AMSET without the carriers' screening of phonons (r2SCAN's bands fitted to HSE06's, with spin-orbit coupling) gives TaRuSb in F-43m a share of polar phonons in the pure crystal's scattering of holes at 600 K of 94 %, a ratio of the best axis's peak power factor with holes at 600 K by AMSET to the worst axis's at that doping of 1.0, a peak power factor with holes at 600 K by AMSET along the best axis of 74.3 μW/(cm K²), a conductivity with 10¹⁹ holes per cm³ at 600 K by AMSET of 52 S/cm and a mobility with 10¹⁹ holes per cm³ at 600 K by AMSET of 32 cm²/(V s).
r2SCAN+rVV10 gives wurtzite ZnTe in P63mc a formation energy of -0.53 eV per atom. In experiments on ZnTe (F-43m), the formation enthalpy is -28.5 kcal/mol (298 K).
Ziman's formula (on r2SCAN's electron-phonon coupling, with PBEsol's spin-orbit correction) gives La3BiO in Pm-3m a rise of the phonon-limited resistivity with temperature at 300 K in r2SCAN, with any correction for spin-orbit coupling of 0.347 % per K.
an optimally tuned hybrid (PBE-based, with a spin-orbit correction) predicts that half-Heusler NbRuSb has a computed excess of the least direct gap over the band gap, by the optimally tuned hybrid of 1.04 eV.
Boltzmann equation in r2SCAN, with Li's mass set to 1 gives α-LiAlO2 in R-3m (temperature: 300, mass of: Li, mass: 1.0) a share of the lattice thermal conductivity that is tunnelling between modes at 300 K by the Boltzmann equation in r2SCAN, with one element's mass changed of 0.45 %, a share of the heat-carrying phonons' scattering that is by four-phonon collisions at 300 K by the Boltzmann equation in r2SCAN, with one element's mass changed of 5.7 %, a free path beyond which half of the heat is carried at 300 K by the Boltzmann equation in r2SCAN, with one element's mass changed of 34.2 nm, a lattice thermal conductivity along a at 300 K by the Boltzmann equation in r2SCAN, with one element's mass changed of 64.36 W/(m K), a lattice thermal conductivity along b at 300 K by the Boltzmann equation in r2SCAN, with one element's mass changed of 64.36 W/(m K) and a lattice thermal conductivity along c at 300 K by the Boltzmann equation in r2SCAN, with one element's mass changed of 24.71 W/(m K).
r2SCAN meta-GGA gives CdInCrS4 in Imma (remark: without LO-TO splitting) a highest zone-center phonon of 369 cm⁻¹.
r2SCAN+rVV10 predicts that the (10-1) surface plane of RbAgHfSe3 in P21/m has a surface energy of 0.39 J/m².
Meep, on r2SCAN predicts that epsilon-Ti2N in P42/mnm has a wire-grid extinction ratio at 365 nm of 24.9 dB and a wire-grid transmittance at 365 nm of 65 %.
HSE06 hybrid DFT predicts that CsNa2AsO4 in I-42m has a computed least direct gap of 5.22 eV.
r2SCAN meta-GGA gives DyZn5 in P6/mmm a volume of 16.5 Å³ per atom. Experimentally, it has a volume of 17.75 Å³/atom (diffraction).
HSE06 hybrid DFT predicts that Mg30CdZnO32 in P4/mmm has a volume of 9.4 Å³ per atom.
HSEsol gives InPS4 in I-4 a formation energy of -0.47 eV per atom.
r2SCANh gives Ca2Nb2O7 in Cmcm (remark: without LO-TO splitting) a highest zone-center phonon of 900 cm⁻¹.
Boltzmann equation in the hybrid HSE06 predicts that KNiGaF6 in P312 (remark: without scattering by spins) has a ratio of the best direction's lattice thermal conductivity to the worst's at 300 K by the Boltzmann equation in HSE06 of 3.66, a lattice thermal conductivity in its worst direction at 300 K by the Boltzmann equation in HSE06 of 1.08 W/(m K) and a mean lattice thermal conductivity at 300 K by the Boltzmann equation in HSE06 of 3.00 W/(m K).
the Boltzmann equation for a metal (r2SCAN, scaled by Ziman's formula, with PBEsol's spin-orbit correction) gives Tl5Pb4 in I4/mmm a phonon-limited resistivity at 77 K by Ziman's formula in r2SCAN, with any correction for spin-orbit coupling of 17.36 μΩ cm.
r2SCAN meta-GGA predicts that Na3HfNbSi3O12 in Cc has a density of 3.93 g/cm³, an energy above competing phases of 28 meV/atom and a cohesive energy of 6.14 eV/atom.
r2SCAN meta-GGA predicts that Zr6ZnTe2 in P-62m has a volume of 21.8 Å³ per atom.
r2SCAN+rVV10 predicts that the (10-14) surface of PbGeS2 in R3m has a surface energy of 0.31 J/m².
HSE06, on the structure from r2SCAN+U gives MgV2O5 in Cmcm an electronic permittivity in HSE06 of 3.40.
r2SCAN+rVV10 predicts that Ag2GaAlS4 in I-4 has a shear modulus of 18 GPa and a Young's modulus of 51 GPa.
linear response in r2SCAN gives LuNb2B4 in Immm an electron-phonon coupling λ in r2SCAN of 0.26.
r2SCAN meta-GGA gives LiCaBi in Pnma a density of 5.45 g/cm³, an energy above competing phases of -80 meV/atom and a cohesive energy of 2.95 eV/atom.
r2SCAN meta-GGA predicts that Zn2GeS4 in I-42m has a lattice thermal conductivity along a at 300 K by the Boltzmann equation in r2SCAN of 10.37 W/(m K), a lattice thermal conductivity along b at 300 K by the Boltzmann equation in r2SCAN of 10.37 W/(m K), a lattice thermal conductivity along c at 300 K by the Boltzmann equation in r2SCAN of 16.82 W/(m K), a free path beyond which half of the heat is carried at 300 K by the Boltzmann equation in r2SCAN of 154.0 nm, a mean lattice thermal conductivity with one isotope of each element at 300 K by the Boltzmann equation in r2SCAN of 13.10 W/(m K) and a share of the heat-carrying phonons' scattering that is by four-phonon collisions at 300 K by the Boltzmann equation in r2SCAN of 9.9 %.
HSE06+D3 predicts that Cu2InAlTe4 in I-4 has a volume of 27.6 Å³ per atom.
r2SCAN+rVV10 predicts that the (0001) surface of W2TeS3 in P3m1 has a surface energy of 0.21 J/m².
r2SCAN meta-GGA gives the (100) surface plane of Y3CBi in Cmmm a work function of 2.98 eV.
r2SCAN meta-GGA predicts that the (021) surface plane of YZn11Al in C2/m has a surface energy of 1.08 J/m².
r2SCAN+rVV10 gives Cu2SnTe2Se in Imm2 a formation energy of -0.20 eV per atom.
r2SCAN meta-GGA predicts that Y3Ni4B4C3 in I4/mmm has a highest vibration at Γ, without the longitudinal shift of 1282 cm⁻¹, a lowest optical vibration of 77 cm⁻¹ and a frequency of Y in step with its own copies of 160.1 cm⁻¹.
r2SCAN+rVV10 gives the (100) surface plane of zinc aluminum selenide in I-4 a surface energy of 0.71 J/m².
Boltzmann equation in r2SCAN+rVV10 gives MgCd2Te3 in Cc a ratio of the best direction's lattice thermal conductivity to the worst's at 300 K by the Boltzmann equation in r2SCAN of 1.12, a lattice thermal conductivity in its worst direction at 300 K by the Boltzmann equation in r2SCAN of 3.30 W/(m K), a mean width of the phonons, as a share of their frequency, in r2SCAN with dispersion forces at 300 K of 1.8 % and a mean lattice thermal conductivity at 300 K by the Boltzmann equation in r2SCAN of 3.48 W/(m K).
r2SCAN meta-GGA predicts that Ca3SnTe4 in R-3m has a computed least direct gap of 1.74 eV.